Calculated properties

At the r2SCAN0 level, S substituting for O (site 8 of 8) in MgCd3Zn4O8 (space group Pm) (1 in 16) shows a computed widest gap near the Fermi level of 2.805 eV and a computed gap between filled and empty levels of 2.805 eV.
According to HSE06, In$_{3}$Ga$_{2}$AlAs$_{6}$ (space group Pm) has a computed widest gap near the Fermi level of 0.651 eV and a computed gap between filled and empty levels of 0.651 eV.
At the evGW0@r2SCAN level, α-V2O5 (space group Pmmn) shows a computed widest gap near the Fermi level of 3.999 eV and a computed gap between filled and empty levels of 3.999 eV. Experimentally, it has an optical gap of 2.31 eV (powder, diffuse reflectance).
According to HSE06, substitutional In on the Cd site in CsRb$_{3}$Cd$_{2}$Sn$_{2}$ (space group Pm) (12.5% In) has a computed widest gap near the Fermi level of 0.330 eV and a computed gap between filled and empty levels of 0.000 eV.
According to r2SCAN+D4, orthorhombic silicon diarsenide (space group Pbam) has a computed widest gap near the Fermi level of 1.145 eV and a computed gap between filled and empty levels of 1.145 eV.
At the r2SCAN level, a neutral P-on-Si antisite defect in a sheet of SiP (silicon phosphide) (64-atom cell) shows a computed widest gap near the Fermi level of 1.609 eV and a computed gap between filled and empty levels of 0.000 eV.
According to r2SCAN, a neutral Se vacancy (site 2 of 2) in La4Cu4O4SSe3 (space group P4mm) (32-atom cell) has a computed widest gap near the Fermi level of 1.692 eV and a computed gap between filled and empty levels of 1.692 eV.
According to r2SCAN, InGa4N5 (space group Cm) has a computed widest gap near the Fermi level of 1.411 eV and a computed gap between filled and empty levels of 1.411 eV. When InGa4N5 (alloy, P63mc) is measured, the band gap is 2.66 eV (film, 45 nm, band-edge photoluminescence peak).
At the evGW0@r2SCAN level, HfPtS$_{2}$Se$_{2}$ (space group P$\bar{3}$m1) shows a computed widest gap near the Fermi level of 1.177 eV and a computed gap between filled and empty levels of 1.177 eV.
According to r2SCAN+D3(BJ), a neutral S-site vacancy (site 2 of 4) in WSSe (space group Pm) (24-atom cell) has a computed widest gap near the Fermi level of 0.734 eV and a computed gap between filled and empty levels of 0.734 eV. Experimentally, WSSe (P3m1) has an optical gap of 1.9 eV (film, 1 layer, 0 K, photoluminescence).
At the HSE06 level, S substituting for P (site 3 of 3) in Ga7AlP3As5 (space group Cm) (1 in 6) shows a computed widest gap near the Fermi level of 1.435 eV and a computed gap between filled and empty levels of 0.000 eV.
At the HISS level, CsPdO6I (space group P312) shows a computed widest gap near the Fermi level of 4.091 eV and a computed gap between filled and empty levels of 4.091 eV.
According to HSE06, AgC$_{2}$N$_{2}$H$_{4}$S (space group P$\bar{1}$) has a computed widest gap near the Fermi level of 4.364 eV and a computed gap between filled and empty levels of 4.364 eV.
According to HSE06, a neutral As-on-Al antisite (next to 4 As) in In5Al2As6Sb (space group Cm) (28-atom cell) has a computed widest gap near the Fermi level of 0.205 eV and a computed gap between filled and empty levels of 0.205 eV.
At the HSE06 level, substitutional Li on the Cd site in chalcopyrite cadmium tin arsenide (1 in 8) shows a computed widest gap near the Fermi level of 0.437 eV and a computed gap between filled and empty levels of 0.000 eV. When undoped CdSnAs2 (chalcopyrite, I-42d) is measured, the band gap is 0.26 eV (0 K).
At the HSE06 level, a neutral Sn-site vacancy (site 2 of 2) in Li$_{2}$SnS$_{3}$ (space group C2/c) (24-atom cell) shows a computed widest gap near the Fermi level of 1.079 eV, a computed gap between filled and empty levels of 0.000 eV, a net spin moment of the cell of 4 μB and a largest spin moment on one atom of 0.443 μB. Experiment gives undoped Li2SnS3 (monoclinic, C2/c) a band gap of 2.38 eV.
At the r2SCAN+D4 level, a neutral interstitial H atom in GaAl$_{6}$P$_{4}$As$_{3}$ (space group R3m) (42-atom cell) (remark: doubtful) shows a computed widest gap near the Fermi level of 1.141 eV.
According to HSE06+D3(BJ), substitutional C (site 4 of 4) in P (phosphorus) (space group Amm2) (1 in 24) has a computed widest gap near the Fermi level of 0.364 eV and a computed gap between filled and empty levels of 0.000 eV. As measured, undoped P (black phosphorus (orthorhombic), Cmce) has a band gap of 0.33 eV (4.4 K, scanning tunneling spectroscopy).
At the DD-RSH-CAM level, MgLa$_{2}$SnO$_{6}$ (space group R$\bar{3}$) shows a computed widest gap near the Fermi level of 7.056 eV and a computed gap between filled and empty levels of 7.056 eV.
At the HSE06+D3(BJ) level, InGa$_{3}$Se$_{2}$S$_{2}$ (space group P$\bar{3}$m1) shows a computed widest gap near the Fermi level of 1.893 eV and a computed gap between filled and empty levels of 1.893 eV.
According to HISS+SOC, substitutional S on the O site (4-fold site) in LuBi$_{3}$O$_{6}$ (space group R$\bar{3}$) (1 in 24) has a computed widest gap near the Fermi level of 3.239 eV and a computed gap between filled and empty levels of 3.239 eV.
At the HISS+SOC level, substitutional Si on the Sn site in SnGe$_{6}$ (space group P$\bar{1}$) (1 in 4) shows a computed widest gap near the Fermi level of 0.690 eV and a computed gap between filled and empty levels of 0.690 eV.
According to r2SCAN, Sn3O4 (space group P21/c) has a computed widest gap near the Fermi level of 2.118 eV and a computed gap between filled and empty levels of 2.118 eV. Experimentally, Sn3O4 (P21/c) has a band gap of 2.46 eV (powder, nanostructure, UV-vis diffuse reflectance).
At the BEEF-vdW level, YFe2O4 (space group P2/m) shows a computed widest gap near the Fermi level of 0.330 eV and a computed gap between filled and empty levels of 0.133 eV.
According to r2SCAN+rVV10, InAsO$_{4}$ (indium arsenate) (space group Cmcm) has a computed widest gap near the Fermi level of 2.346 eV and a computed gap between filled and empty levels of 2.346 eV.
According to HSE06, substitutional Al on the Cd site (next to 1 S and 3 Se) in Cd$_{4}$SSe$_{3}$ (space group Pmm2) (1 in 16) has a computed widest gap near the Fermi level of 1.493 eV and a computed gap between filled and empty levels of 0.000 eV.
At the r2SCAN+rVV10 level, substitutional F on the O site (next to 2 Al and 1 As) in AlAsO$_{4}$ (aluminum arsenate) (space group Cmmm) (1 in 32) shows a computed widest gap near the Fermi level of 1.718 eV and a computed gap between filled and empty levels of 0.000 eV.
According to HSE06, a neutral B-site vacancy (site 3 of 3) in Sr$_{2}$H$_{3}$B$_{5}$O$_{11}$ (space group C2) (42-atom cell) has a computed widest gap near the Fermi level of 3.591 eV, a computed gap between filled and empty levels of 2.718 eV, a net spin moment of the cell of 1 μB and a largest spin moment on one atom of 0.628 μB.
According to HSE06, chalcopyrite silver indium telluride has a computed widest gap near the Fermi level of 0.943 eV and a computed gap between filled and empty levels of 0.943 eV. When it is measured, the band gap is 0.93 eV.
According to DD-r2SCANH, Cd substituting for Hg in MgHgSe2 (space group P21/m) (1 in 8) has a computed widest gap near the Fermi level of 1.545 eV and a computed gap between filled and empty levels of 1.545 eV.
At the HSE06 level, neutral interstitial In in InGa$_{5}$Al$_{2}$N$_{8}$ (space group C222) (32-atom cell) shows a computed widest gap near the Fermi level of 1.499 eV and a computed gap between filled and empty levels of 0.000 eV.
According to DD-r2SCANH, substitutional Pb on the Ag site in FrAg$_{2}$CuSe$_{2}$ (space group C2/m) (1 in 8) (remark: doubtful) has a computed widest gap near the Fermi level of 1.408 eV.